CaPd3Ti4O12 (Im-3): calculated and measured properties

### Volume
| source | value | notes |
|---|---|---|
| HSE | 10.41 Å³/atom | calculated |
| r²SCAN | 10.52 Å³/atom | calculated |
| expt. | 10.54 Å³/atom | 300 K, diffraction |

### Lattice constant a
| source | value | notes |
|---|---|---|
| r²SCAN | 7.505 Å | calculated |
| expt. | 7.498 Å | 300 K, diffraction |